Calculated properties

crystal, symmetry, case, method, remark, result, measured
InAl3P3Sb, "Pmm2, No. 25", +2% [001] uniaxial strain, rev-vdW-DF2, doubtful, hole mass (harmonic mean over directions) 0.239 m_e, -
AgSnZnMnSe4, "C2, No. 5", ↑↑ spin arrangement, HISS, -, calculated band gap 0.0 eV, -
SrCo2Ga5, "Immm, No. 71", -, HSE12s, -, volume 17 Å³ per atom, -
C26H18Se2, "P-1, No. 2", -, DD-PBE0, -, calculated band gap 3.7 eV, -
CaPt2AlSn, "P4/nmm, No. 129", -, PET-MAD-S 1.6 (machine-learned potential), -, shear modulus (Hill average) 11.43 GPa; Young's modulus (Hill average) 32.73 GPa; elastic constant C11 103.3 GPa; elastic constant C12 61.62 GPa; elastic constant C13 99.17 GPa; elastic constant C33 130.4 GPa, -
cubic K3AlF6, -, ε_biax = -2% in the (001) plane, HSE, -, density 2.766 g/cm³; mean distance to the nearest neighbour 2.107 Å; shortest distance from F to its first shell of neighbours 1.795 Å; longest distance from F to its first shell of neighbours 1.824 Å; strain normal to the (001) plane 0.735 %, -
CS2, "P4_2/mnm, No. 136", pressure: 0.5 GPa, rVV10, -, calculated band gap 2.4 eV, -
RuCuAl4, "P4/mmm, No. 123", ε_biax = +0.75% in the (001) plane, GGA-PBEsol, -, volume 16 Å³ per atom, -
FeCo2PtN, "P4/mmm, No. 123", pressure: 12 GPa, HSE12s, -, largest spin moment on one atom 3.433 μB, -
In2PbCl2Br2, C2/m, -, rVV10, -, volume 33 Å³ per atom, -
HfSnO4, Pm, -, TASK, "doubtful: the cells may differ in a second way, such as a distortion that only some of them made, so their differences needn't come from the stated change", hole mass (harmonic mean over directions) 1.426 m_e, -
cubic Cu3N, -, "biaxially strained by +1.6% in the (110) plane, cell otherwise fixed", LC-ωPBE, -, calculated band gap 5.0 eV, "unstrained Cu3N (anti-ReO3, Pm-3m): optical gap 1.92 eV (UV-vis absorption)"
Cu5S4Te, "I-4, No. 82", -, r²SCAN, -, energy of formation -0.2 eV per atom, -
MnV2S2Se2, "C2/m, No. 12", ↑↑↓ spin order, GGA-PBEsol, -, net moment 0.1 μB per atom, -
LiO2F, "P4_2/ncm, No. 138", -, SevenNet-l3i5+D3(BJ) (machine-learned potential), -, lowest optical phonon at the zone centre (negative if imaginary) -158.0 cm⁻¹, -
HfWO5, Pm, +2% biaxial strain in the (001) plane, r²SCAN, -, "energy relative to the unstrained cell 12.46 meV/atom; mean in-plane stress, positive in tension 7.878 GPa", -
Y2CoCrO6, R-3, -, BEEF-vdW, -, largest spin moment on one atom 2.646 μB, -
Pt3Ni3Mg2, "Pmmm, No. 47", -, SevenNet-0 (machine-learned potential), without LO-TO splitting, top optical phonon 323 cm⁻¹, -
SrMoO4, "C2/c, No. 15", with the lattice vectors of HgMoO4, GGA-PBEsol, -, hole mass (harmonic mean over directions) 1.724 m_e, -
MnAuAg, "I4mm, No. 107", -, PET-OMat-S (machine-learned potential), without LO-TO splitting, top optical phonon 174 cm⁻¹, -
TaNb6WC4, "P3m1, No. 156", -, PET-OMAD-S (machine-learned potential), -, volume 14 Å³ per atom, -
Fe7Sn, I4/mmm, -, r²SCAN, -, net moment 2.3 μB per atom, -
Cu4ReTe3Se, Cm, on the lattice of Cu4MnTe3Se, GGA-PBEsol, -, net moment 0.1 μB per atom, -
IrCo2PtSi4, "Pmmm, No. 47", -, GGA-PBEsol, -, net moment 0.1 μB per atom, -
BaZnGa2Ge, "C2, No. 5", -, optB88-vdW, doubtful: it includes the strain energy of another functional's geometry, energy of formation -0.4 eV per atom, -
CO2, P42/mnm, at 1.5 GPa, rVV10, -, elastic constant C33 28.89 GPa; elastic constant C44 12.90 GPa; Poisson's ratio (Hill average) 0.339, CO2 (Pa-3) at ambient pressure: Poisson's ratio 0.26 (80 K)
CaZnGe, P63/mmc, -, optB86b-vdW, -, calculated band gap 0.0 eV, -
Hf2MnFeIr2Al2, "P-4m2, No. 115", -, GGA-PBEsol, -, energy of formation -0.7 eV per atom, -
BaSrAgBi, "F-43m, No. 216", -, HSE, -, energy of formation -0.7 eV per atom, -
Mn4N, "Pm-3m, No. 221", -1.6% [111] uniaxial strain, HSE, doubtful, "energy relative to the unstrained cell 2.069 meV/atom; uniaxial stress, positive in tension -2.550 GPa", -
TaCo2, Fd-3m, -, optPBE-vdW, without LO-TO splitting, top optical phonon 357 cm⁻¹, -
Ag13In3, "Amm2, No. 38", +2% [100] uniaxial strain, r²SCAN+SOC, -, density of states within about 0.4 eV of the Fermi level 0.279 states/eV per atom, -